First-principles data

Calculations on the (1 0 0) surface plane of In₄GaAs₅ (space group Imm2) (4.3 Å thick layer) with PBEsol yield a computed minimum vertical band gap of 1.632 eV. Experimentally, In0.8Ga0.2As (alloy, zinc blende, F-43m) has a band gap of 0.55 eV (film, 77 K, photoluminescence).
Calculations on rutile MgF2 (space group P42/mnm) with r2SCAN yield a computed minimum vertical band gap of 7.994 eV. Experiment gives it a band gap of 12.0 eV.
With r2SCAN+D3(BJ)-ATM, we obtain for an ultrathin sheet of β-indium(II) selenide (space group P6₃/mmc) (1 layer thick) a computed minimum vertical band gap of 2.093 eV. When bulk InSe (P63/mmc) is measured, the band gap is 1.28 eV.
Calculations on the (112̄0) surface plane of GaAlO₃ (space group R3c) (7.3 Å thick layer) with PBE+D3 yield a computed minimum vertical band gap of 2.259 eV. In experiments on GaAlO3 (alloy, R-3c), the band gap is 6.45 eV (film, XPS energy-loss onset).
With HSE06@PBE, we obtain for the (0 0 1) surface plane of ZrGeO₄ (zirconium orthogermanate) (space group I4₁/a) (5.3 Å thick layer) a computed minimum vertical band gap of 5.793 eV.
With HSE03, we obtain for Ga₃AsN₂ (space group Cmc2₁) a computed minimum vertical band gap of 2.179 eV.
With PW91, we obtain for antifluorite dimagnesium germanide (space group Fm3̄m) a computed minimum vertical band gap of 0.961 eV. When Mg2Ge (Fm-3m) is measured, the smallest direct gap is 1.64 eV (antifluorite, E0 transition at k = 0, tentative assignment, electroreflectance).
Calculations on a sheet of BiSbTe3 (space group P2/m) (2 layers) with HSE06@PBE yield a computed minimum vertical band gap of 0.846 eV.